Simulation summary

| Crystal | Symmetry | Case | experiment | Method | Remark | Result |
|---|---|---|---|---|---|---|
| AlGaN2 | P3m1, no. 156 | Va_{Ga}^{×} defect, cell size N_atoms = 36 | - | DFT (PBEsol) | - | mean outward shift of the defect site's first shell of neighbours 0.157 Å; largest shift of a host atom 0.175 Å |
| NbTaPN | P1, no. 1 | - | - | RPBE | doubtful: it includes the strain energy of another functional's geometry | energy of mixing from TaNbP2 and TaNbN2 in the Imm2 structure 321.2 meV/atom |
| CdCaF4 | Pmmn, no. 59 | (100) slab, film thickness 3.9 Å | - | PET-MAD-S 1.6 (machine-learned potential) | - | surface energy 0.6 J/m² |
| Be2Zn3S4Se | R3m | neutral S vacancy (site 4 of 4), 40-atom cell, from the pure elements | - | TPSS | doubtful: it includes the strain energy of another functional's geometry | defect formation energy 3.4 eV |
| W2Se3S | Cm, no. 8 | - | - | SevenNet-0+D3(BJ) (machine-learned potential) | - | volume 20 Å³ per atom |
| baddeleyite TiO2 | - | (001) slab, film thickness 10.0 Å | TiO2 (P42/mnm): ionisation energy 7.36 eV (single crystal, (001) face, photoelectron spectroscopy) | WC | - | ionization potential 7.6 eV |
| In4TeSe2S | Pm | - | - | PBE0@PBE | - | calculated band gap 1.6 eV |
| PtCoGeSi | Pmc21, no. 26 | - | - | DFT (PBEsol) | - | volume 14 Å³ per atom |
| SnSi7C8 | Pm, no. 6 | Va_{Si}^{×} defect (site 4 of 7), cell size N_atoms = 32 | - | PBE+D3 | doubtful: the moment doesn't fit the electron count, so bands are partly filled on this k-mesh | net spin moment of the cell 0.992 μB; largest spin moment on one atom 0.728 μB |
| Ti3NbO8 | Cmmm, no. 65 | - | - | r2SCAN meta-GGA | doubtful: the average over energy may be far from the value at the Fermi level itself, and can even change the other way | density of states within about 0.4 eV of the Fermi level 0.501 states/eV per atom |
| NiAs-type CrSb | - | (10-10) slab, film thickness 3.4 Å | - | PET-OMat-S (machine-learned potential) | - | surface energy 0.9 J/m² |
| Al5PAs3Sb | Imm2, no. 44 | (010) slab, film thickness 8.2 Å | - | DFT (PBE) | - | mean distance to the nearest neighbour 2.454 Å; distance between the film's outermost nuclei 6.878 Å; shortest distance between two atoms 2.354 Å |
| K2SeS2 | Cmc21, no. 36 | - | - | r²SCAN+D3(BJ) | - | volume 27 Å³ per atom |
| NiCoSi2 | P21, no. 4 | - | - | DFT (PBE) | - | volume 11 Å³ per atom |
| AlNaK2F6 | Fm-3m, no. 225 | (110) slab, film thickness 11.5 Å | - | r2SCAN meta-GGA | - | surface energy 0.6 J/m² |
| Ti3ZrO8 | Cmmm, no. 65 | Va_{Zr}^{×} defect, 48-site supercell, all Δμ = 0 relative to the elemental phases | - | PET-OMat-S (machine-learned potential) | - | defect formation energy 15.1 eV |
| Sn3TiS7Se | - | Se_{S}^{×} defect (site 3 of 5) in a sheet, cell size N_atoms = 36 | - | DFT (PBEsol) | - | electron affinity 6.0 eV |
| ZnMgCs2F6 | Fm-3m, no. 225 | - | - | DFT (PBEsol) | - | energy of formation -2.9 eV per atom |
| Ge2SiC | R3m, no. 160 | (11-20) slab, film thickness 7.1 Å | - | DFT (PBEsol) | - | density of states within about 0.2 eV of the Fermi level 0.233 states/eV per atom |
| GaInCu2Se4 | I-4, no. 82 | Hg_{Ga} defect, substitution level 1/4 | - | DFT (PBEsol) | - | lattice constant a 5.660 Å; lattice constant c 11.47 Å; mean distance from the doped site to its 4 nearest neighbours 2.624 Å; change in volume per atom 1.210 % |
| Al | Fm-3m, no. 225 | (111) slab, film thickness 7.0 Å | Al (Fm-3m): mean surface energy 1.14 J/m² (at 23-32% of melting temperature, possibly oxidized surface, void annealing) | DFT (PBEsol) | - | surface energy 0.9 J/m² |
| CrB-type NiB | - | (001) slab, film thickness 6.0 Å | - | DFT (PBE) | - | density of states within about 0.2 eV of the Fermi level 0.345 states/eV per atom |
| α-Al2O3 | - | - | formation enthalpy -1675.7 kJ/mol (rhombohedral, 298 K) | DFT-LDA | - | energy of formation -3.5 eV per atom |
| Zn4HgTe5 | Cm, no. 8 | Hg_{Zn}^{×} defect (site 1 of 4), 30-site supercell, all Δμ = 0 relative to the elemental phases | - | MACE-MPA-0 (machine-learned potential) | - | defect formation energy 0.7 eV |
| LiF | Fm-3m, no. 225 | Va_{Li}^{×} defect, cell size N_atoms = 32 | undoped LiF (Fm-3m): band gap 14.0 eV | DFT (PBE) | - | calculated widest gap near the Fermi level 8.915 eV; calculated gap between filled and empty levels 0.000 eV |
| CsRbMg2Cl6 | P-6m2 | - | - | PET-OMAD-S (machine-learned potential) | - | volume 27 Å³ per atom |
| InScN2 | - | (010)-oriented film, thickness ~9 Å, Al replacing the outermost Sc atoms | - | DFT (PBEsol) | - | mean distance to the nearest neighbour 2.163 Å; height between the outermost atoms 6.847 Å; distance from a replaced site to the nearest atom of the rest of the film 1.993 Å |
| Ba2Te3 | I41md, no. 109 | (110) slab, film thickness 9.4 Å | - | PET-OMAD-S (machine-learned potential) | - | surface energy 0.3 J/m² |
| B1 SiC | - | N_{C} defect, substitution level 1/27 | - | DFT (PBE) | doubtful | density of states within about 0.4 eV of the Fermi level 0.091 states/eV per atom |
| Ge4SSe3 | Pm, no. 6 | Va_{Ge}^{×} defect (site 4 of 4), 32-site supercell, all Δμ = 0 relative to the elemental phases | - | r²SCAN+rVV10 | doubtful: it includes the strain energy of another functional's geometry | defect formation energy 1.7 eV |
| SrFCl | P63/mmc | (11-20) surface, 6.2 Å film | - | DFT (PBEsol) | - | surface energy 0.6 J/m² |
| YSc5N6 | P-3m1 | - | - | r2SCAN meta-GGA | - | lattice constant a 3.236 Å; lattice constant c 15.86 Å |